Computed values

crystal & space group & case & functional & remark & ω$_{max}$(Γ) [cm⁻¹] & measured \\
\hline
CoAgAl$_{2}$ & P4/mmm, no. 123 & -3.6% biaxial strain in the (001) plane & PET-OMat-S (machine-learned potential) & without LO-TO splitting & 305 & - \\
Pb4SnSe5 & I4/mmm & - & GFN1-xTB (tight binding) & without LO-TO splitting & 187 & Pb0.8Sn0.2Se (alloy, Fm-3m): highest zone-centre phonon = 49 cm⁻¹ (film, 300 K, infrared reflectance) \\